Simulation summary

Calculations on TaWMoN3 (space group R3) with PET-MAD-S 1.6 (machine-learned potential) yield a Voigt–Reuss–Hill shear modulus of 141.5 GPa, a Young's modulus E in the Hill approximation of 364.1 GPa, an elastic stiffness c11 of 476.1 GPa, an elastic stiffness c12 of 187.2 GPa, an elastic stiffness c13 of 172.1 GPa and an elastic stiffness c33 of 549.3 GPa. Calculations on Li3GaAs2Mo2O14 (space group #2) with MACE-MPA-0 (machine-learned potential) yield a Voigt–Reuss–Hill shear modulus of 36.33 GPa, a Young's modulus E in the Hill approximation of 93.17 GPa, a ν (Hill average) of 0.282, a longitudinal sound speed in the polycrystalline material of 5.380 km/s, a polycrystalline shear wave velocity of 2.963 km/s and a Debye temperature (elastic) of 429.8 K. Calculations on Sb2Te3 (space group #166) (pressurized to 4.5 GPa) with SevenNet-0+D3(BJ) (machine-learned potential) yield a Voigt–Reuss–Hill shear modulus of 16.27 GPa, a Young's modulus E in the Hill approximation of 45.46 GPa, an elastic stiffness c11 of 92.88 GPa, an elastic stiffness c12 of 50.92 GPa, an elastic stiffness c13 of 71.04 GPa and an elastic stiffness c33 of 103.4 GPa. In experiments on Sb2Te3 (R-3m) at ambient pressure, the shear modulus is 18 GPa (polycrystal, 300 K, resonant ultrasound) and the Young's modulus is 45 GPa (polycrystal, 300 K, resonant ultrasound). With PET-MAD-S 1.6 (machine-learned potential), we obtain for Ga4AlN5 (gallium aluminum nitride) (space group #166) a Voigt–Reuss–Hill shear modulus of 158.3 GPa, a Young's modulus E in the Hill approximation of 392.5 GPa, an elastic stiffness c11 of 518.6 GPa, an elastic stiffness c12 of 143.1 GPa, an elastic stiffness c13 of 91.83 GPa and an elastic stiffness c33 of 570.6 GPa. With PBEsol, we obtain for MgS2 (magnesium sulfide) (space group #12) a Voigt–Reuss–Hill shear modulus of 12.27 GPa, a Young's modulus E in the Hill approximation of 34.52 GPa, a ν (Hill average) of 0.407, a longitudinal sound speed in the polycrystalline material of 5.678 km/s, a polycrystalline shear wave velocity of 2.252 km/s and a Debye temperature (elastic) of 278.8 K. With SevenNet-l3i5 (machine-learned potential), we obtain for PtCoGe2 (space group Pmc21) a Voigt–Reuss–Hill shear modulus of 37.81 GPa and a Young's modulus E in the Hill approximation of 104.2 GPa. Calculations on Hf (space group Fm-3m) with PET-OMAD-S (machine-learned potential) yield a Voigt–Reuss–Hill shear modulus of 29.95 GPa, a Young's modulus E in the Hill approximation of 82.36 GPa, an elastic stiffness c11 of 124.7 GPa, an elastic stiffness c12 of 102.7 GPa and an elastic stiffness c44 of 56.91 GPa. Experiment gives Hf (hcp, P63/mmc) a shear modulus of 56 GPa and a Young's modulus of 141 GPa. Calculations on LiMg intermetallic (space group #123) with PET-MAD-S 1.6 (machine-learned potential) (remark: doubtful) yield a Voigt–Reuss–Hill shear modulus of 15.14 GPa, a Young's modulus E in the Hill approximation of 38.16 GPa, a ν (Hill average) of 0.260, a longitudinal sound speed in the polycrystalline material of 6.027 km/s, a polycrystalline shear wave velocity of 3.432 km/s and a Debye temperature (elastic) of 417.2 K. With SevenNet-l3i5 (machine-learned potential), we obtain for YAlO3 (yttrium aluminum oxide) (space group #146) a Voigt–Reuss–Hill shear modulus of 68.42 GPa, a Young's modulus E in the Hill approximation of 174.8 GPa, an elastic stiffness c11 of 261.9 GPa, an elastic stiffness c12 of 109.2 GPa, an elastic stiffness c13 of 60.52 GPa and an elastic stiffness c33 of 209.8 GPa. With MACE-MPA-0 (machine-learned potential), we obtain for Fe3Co5 intermetallic (space group #25) a Voigt–Reuss–Hill shear modulus of 79.44 GPa, a Young's modulus E in the Hill approximation of 210.7 GPa, a ν (Hill average) of 0.326, a longitudinal sound speed in the polycrystalline material of 6.077 km/s, a polycrystalline shear wave velocity of 3.088 km/s and a Debye temperature (elastic) of 456.3 K. With PBEsol, we obtain for In2AlAs3 (indium aluminum arsenide) (space group #156) (with the lattice vectors of In2AlSb3) (remark: doubtful) a Voigt–Reuss–Hill shear modulus of 21.01 GPa, a Young's modulus E in the Hill approximation of 45.22 GPa, an elastic stiffness c11 of 45.53 GPa, an elastic stiffness c12 of 7.12 GPa, an elastic stiffness c13 of -0.10 GPa and an elastic stiffness c33 of 55.11 GPa. With MACE-MPA-0 (machine-learned potential), we obtain for NaLaZr2O6 (sodium lanthanum zirconium oxide) (space group #123) a Voigt–Reuss–Hill shear modulus of 69.28 GPa, a Young's modulus E in the Hill approximation of 182.5 GPa, an elastic stiffness c11 of 295.8 GPa, an elastic stiffness c12 of 82.23 GPa, an elastic stiffness c13 of 105.8 GPa and an elastic stiffness c33 of 322.4 GPa.